With HSE, we obtain for tetragonal Rb₂MnBr₄ in I4/mmm (remark: not the ground state) a theoretical band-gap energy of 3.63 eV.

Calculations on tetragonal TiHfGe in P4/nmm with r²SCAN yield a theoretical band-gap energy of 0.00 eV.

Calculations on trigonal LaInCu₂O₄ in P-3m1 (with the lattice vectors of LaYCu₂O₄) with AM05 (remark: doubtful: the gap is so narrow that the bands may be crossed or inverted) yield a theoretical band-gap energy of 0.08 eV.

Calculations on rhombohedral ordered Sc₀.₆Al₀.₄N in R-3m with WC yield a theoretical band-gap energy of 0.42 eV.

With HSE, we obtain for tetragonal TiHfCN in P4mm a theoretical band-gap energy of 0.00 eV.

Calculations on orthorhombic K₂Na₂MgZn₃P₄ in Fmm2 (uniaxially strained by +3% along [100], zero transverse strain) with HSE yield a theoretical band-gap energy of 1.50 eV.

Calculations on rhombohedral ordered In₀.₆Al₀.₄As in R3m with HSE yield a theoretical band-gap energy of 1.01 eV.

Calculations on HfNbC in Pmn21 with HSE03 yield a theoretical band-gap energy of 0.00 eV.

Calculations on half-Heusler LiZnAs in F-43m with HSE06@PBE yield a theoretical band-gap energy of 1.55 eV. Experiment gives it a band gap of 1.51 eV (300 K, optical absorption edge).

With HSE, we obtain for orthorhombic CdZn₂SSe₂ in Imm2 a theoretical band-gap energy of 2.11 eV.

Calculations on rhombohedral Sr₃Bi₂ in R-3 with mBEEF yield a theoretical band-gap energy of 0.00 eV.

Calculations on trigonal Be₄Zn₄S₇Se in P3m1 with r²SCAN yield a theoretical band-gap energy of 3.27 eV.